In3AlP3Sb (Pmm2) (on the lattice of In3AlAs3Sb) was studied in DFT-HSE06, where its calculated minimum direct band gap equals 0.870 eV.

Within PBEsol+U, Ba3Ti2SnO9 (Cmmm) is found to have a calculated minimum direct band gap of 2.636 eV.

Within GW (G0W0@PBE), fluorite-type barium chloride (ε_[001] = +1.5%, uniaxial) is found to have a calculated minimum direct band gap of 7.922 eV.

Within GW (G0W0@LDA), Cd2SSe (P3m1) is found to have a calculated minimum direct band gap of 1.194 eV.

Within DFT-PBEsol, SnGe3O8 (P2) (-2% uniaxial strain along [001]) is found to have a calculated minimum direct band gap of 1.764 eV.

CO2 (P43212) was studied in PBE0, where its calculated minimum direct band gap equals 9.797 eV.

Within SCAN, KYSn2O6 (Amm2) (input structure: Amm2 (No. 38)) is found to have a calculated minimum direct band gap of 3.004 eV.

Ba2BiTaO6 (Pmm2) was studied in DFT-PBE, where its calculated minimum direct band gap equals 2.249 eV. Experimentally, Ba2BiTaO6 (R-3) has a band gap of 3.2 eV (film, 40 nm, optical absorption).

InGaO3 (Cm) was studied in GLLB-SC, where its calculated minimum direct band gap equals 3.114 eV. In experiments on InGaO3 (β-Ga2O3 type, C2/m), the band gap is 3.3 eV (approximate).

Within DFT-PBE, wurtzite SnC (P63mc) is found to have a calculated minimum direct band gap of 1.016 eV.

Within rev-vdW-DF2, Sr3ZrHfTiO9 (Amm2) (at 6 GPa) is found to have a calculated minimum direct band gap of 2.954 eV.

InAl2Sb3 (P3m1) (pressure: 4.5 GPa) was studied in HSE06@PBE, where its calculated minimum direct band gap equals 1.640 eV.

Within DFT-PBE, ordered AlP0.8As0.2 (Imm2) is found to have a calculated minimum direct band gap of 1.448 eV.

Within DFT (LDA), ordered Si0.5Ge0.5 (Cm) is found to have a calculated minimum direct band gap of 0.314 eV.

SnSi4C5 (P3m1) was studied in B3LYP, where its calculated minimum direct band gap equals 3.821 eV.

Within HSE06@PBE, a freestanding sheet of ZrSe2 (zirconium diselenide) is found to have a calculated minimum direct band gap of 2.185 eV.